{"compound": "hexagonal yttrium disilicide", "method": "PBEsol", "mean atomic volume [Å3/atom]": 18.6, "lab value": "volume = 17.71 Å³/atom (diffraction)"}
{"compound": "hexagonal Mg2CaBN3", "space_group": "P63/mmc", "system": "-1.5% (0001) biaxial strain", "method": "MACE-MPA-0 (machine-learned potential)", "mean atomic volume [Å3/atom]": 14.1}
{"compound": "trigonal BGa3P3Sb", "space_group": "P3m1", "method": "PBEsol", "mean atomic volume [Å3/atom]": 19.6}
{"compound": "CdSiPBi", "space_group": "I212121", "system": "+2.4% uniaxial strain along [010]", "method": "AM05", "mean atomic volume [Å3/atom]": 26.5}
{"compound": "hexagonal Hf2ZnN", "space_group": "P63/mmc", "system": "at 4.5 gigapascals", "method": "r2SCAN", "mean atomic volume [Å3/atom]": 15.1}
{"compound": "rhombohedral tungsten semicarbide (W2C)", "space_group": "R-3m", "method": "r2SCAN+rVV10", "mean atomic volume [Å3/atom]": 12.3}
{"compound": "10H-silicon carbide", "space_group": "P3m1", "system": "+1% (10-10) biaxial strain", "method": "GFN1-xTB (tight binding)", "mean atomic volume [Å3/atom]": 11.5, "lab value": "unstrained SiC (P3m1): volume = 10.34 Å³/atom (diffraction)"}
{"compound": "orthorhombic CsKLi4AsP", "space_group": "Pmm2", "method": "HSE06", "mean atomic volume [Å3/atom]": 24.4}
{"compound": "orthorhombic YCoSn2", "space_group": "Cmcm", "method": "HSE06", "mean atomic volume [Å3/atom]": 20.2}
{"compound": "TaB", "space_group": "Cmcm", "system": "+1.5% uniaxial strain along [001]", "method": "CHGNet 0.3.0 (machine-learned potential)", "mean atomic volume [Å3/atom]": 11.3, "lab value": "unstrained TaB (Cmcm): volume = 11.21 Å³/atom (diffraction)"}
{"compound": "hexagonal V4SiC2S", "space_group": "P-6m2", "method": "PET-OMat-S (machine-learned potential)", "mean atomic volume [Å3/atom]": 11.3}
{"compound": "trigonal CrGa2S4", "space_group": "P-3m1", "system": "-1.5% (0001) biaxial strain", "method": "rVV10", "mean atomic volume [Å3/atom]": 20.2}
{"compound": "orthorhombic Mg2Hf5Zr3Zn2", "space_group": "Imm2", "method": "HSEsol", "mean atomic volume [Å3/atom]": 21.0}
{"compound": "monoclinic InGaAlBSb4", "space_group": "Pm", "method": "LDA", "mean atomic volume [Å3/atom]": 26.6}
{"compound": "NaTlS", "space_group": "P3m1", "method": "PBEsol+D3(BJ)", "mean atomic volume [Å3/atom]": 24.9}
{"compound": "monoclinic CsAlSe3", "space_group": "Cc", "system": "+1.6% (001) biaxial strain", "method": "PET-OMAD-S (machine-learned potential)", "mean atomic volume [Å3/atom]": 32.5}
{"compound": "rhombohedral CuGeAsSe", "space_group": "R3m", "method": "PBEsol", "mean atomic volume [Å3/atom]": 21.4}
{"compound": "Sc3Si", "space_group": "P63/mmc", "method": "PBEsol", "mean atomic volume [Å3/atom]": 19.2}
{"compound": "trigonal Ni2Ga2Sn", "space_group": "P-3m1", "method": "SCAN+rVV10", "mean atomic volume [Å3/atom]": 14.8}
{"compound": "orthorhombic TiNb2WN4", "space_group": "Pmm2", "method": "r2SCAN+SOC", "mean atomic volume [Å3/atom]": 10.2}
{"compound": "tetragonal MgCd4Se2Te3", "space_group": "I-4m2", "method": "MS-B86bl", "mean atomic volume [Å3/atom]": 32.5}
{"compound": "LaAg2Al2", "space_group": "I4/mmm", "system": "-0.75% biaxial strain in the (110) plane", "method": "PET-MAD-S 1.6 (machine-learned potential)", "remark": "doubtful: it relaxed to a cell whose proportions differ from the given one's by over 8%", "mean atomic volume [Å3/atom]": 21.0}
{"compound": "Ga2SbSe", "space_group": "C2/m", "method": "PET-OMAD-S (machine-learned potential)", "mean atomic volume [Å3/atom]": 21.6}
{"compound": "tetragonal Ba2Zn", "space_group": "I4/mmm", "method": "LDA", "mean atomic volume [Å3/atom]": 37.8}